Computed values

## RuPSe (space group P21/c)
HSE06 results
theoretical Eg: 0.84 eV

## KAg(CO3)F (space group Ima2)
r2SCAN results
net magnetization: 0.00 μ_B/atom

## BaCa2(O2)3 (space group P63/mcm)
r2SCAN results
calculated density: 3.68 g/cc
signed distance to the hull of all other phases (positive above): 150 meV per atom
E_coh: 4.57 eV/atom

## Pd6AgGa3 (space group C2/m), spin-unpolarized
PBE results
shear modulus: 44 GPa
Young's modulus: 120 GPa

## perovskite BaZrS3 (space group Pnma)
HSE06 results
theoretical Eg: 1.82 eV
observed: band gap 1.96 eV (orthorhombic perovskite, single crystal, 80 K, photoluminescence)

## HfZrO4 (space group P-4m2)
r²SCANh results
E_form: -3.77 eV/atom

## Cd2Mn3O8 (space group C2/m)
PBEsol results
highest magnetic moment on any atom: 2.40 μ_B
volume magnetization μ0M: 0.24 T
energy gain of the FM state over the most stable alternative spin configuration: -6 meV per magnetic atom

## RbAgCrO4 (space group P31c)
r2SCAN results
theoretical Eg: 2.43 eV

## Cs2AlCl5 (space group C2/m)
r²SCAN+rVV10 results
theoretical Eg: 5.43 eV

## CsAuHg (space group P4/nmm)
r²SCANh results
average volume per atom: 35.7 Å^3/atom

## NiFeO(AsO4) (space group C2/c)
r²SCAN+U results
maximum altermagnetic splitting ΔE_max: 0.45 eV
mean altermagnetic band splitting: 0.101 eV
stabilization energy of the best altermagnetic state over the best non-altermagnetic state: 11.8 meV per magnetic atom

## Rb3AuC4 (space group R-3m)
DD-r²SCANH with spin-orbit coupling results
theoretical Eg: 5.20 eV

## YbIrSb (space group Pnma)
r2SCAN results
highest magnetic moment on any atom: 0.28 μ_B
volume magnetization μ0M: 0.05 T
spin polarization ratio at the Fermi energy (absolute value): 64 %
energy gain of the FM state over the most stable alternative spin configuration: 0.0 meV per magnetic atom

## GdMg4Rh5 (space group P4/m)
r2SCAN results
calculated density: 8.05 g/cc
signed distance to the hull of all other phases (positive above): -1 meV per atom
E_coh: 4.35 eV/atom
electronic DOS g(EF): 0.43 per eV per atom

## matlockite-type BaIF
HSEsol results
net magnetization: 0.00 μ_B/atom

## Li3MnScO3F2 (space group P3m1)
r²SCAN+U results
average volume per atom: 10.1 Å^3/atom